DFT results

According to r2SCAN, CuAlSSe in R3m (remark: doubtful) has an average electron effective mass of 0.20 m₀.

At the PBE level, KLaSn₂O₆ in P4/mmm (+1.5% biaxial (001) strain at constant perpendicular cell length) shows a calculated energy gap of 0.8 eV.

At the PBEsol level, hexagonal diamond Si (biaxially strained by -2.25% in the (0001) plane) shows a cell parameter a of 3.740 Å, a lattice constant c of 6.383 Å, a ρ_calc of 2.413 g/cm³, an avg. NN distance r_NN of 2.315 Å, a shortest Si nearest-neighbour distance of 2.315 Å and a d_max from Si to its first coordination shell of 2.358 Å. As measured, unstrained Si (Fd-3m) has a density of 2.33 g/cm³ (bulk). As measured, unstrained Si (Si(IV), hexagonal hP4, P63/mmc) has a = 3.8, c = 6.28 Å (293 K, metastable phase).

At the PBE level, BaSrTi₂O₆ in P4/mmm (biaxially strained by -0.75% in the (100) plane) shows an average electron effective mass of 0.55 m₀.

At the r2SCAN level, hexagonal WSi2 in P6222 (-1% biaxial strain in the (11-20) plane) shows a volume per atom of 13 Å3/atom. In experiments on unstrained WSi2 (I4/mmm), the volume is 13.48 Å³/atom (diffraction).

According to LDA, Ba2YNbO6 in Fm-3m (+1.5% biaxial strain in the (001) plane, other dimensions held) has a calculated energy gap of 2.7 eV. In the lab, unstrained Ba2YNbO6 (Fm-3m) shows a band gap of 3.8 eV (powder, diffuse reflectance).

According to PET-MAD-S 1.6+D3(BJ) (machine-learned potential), In2Ga3PAs4 in R3m (at 4 GPa) has a volume per atom of 23 Å3/atom.

At the PBEsol level, In₄SbBi₃ in Amm2 (+0.8% uniaxial strain parallel to [010]) shows an electronic DOS in a window of about ±0.2 eV centered on the Fermi energy of 0.296 states/eV per atom, an elastic strain energy of 0.194 meV/atom and a uniaxial tensile stress (negative in compression) of 0.268 GPa.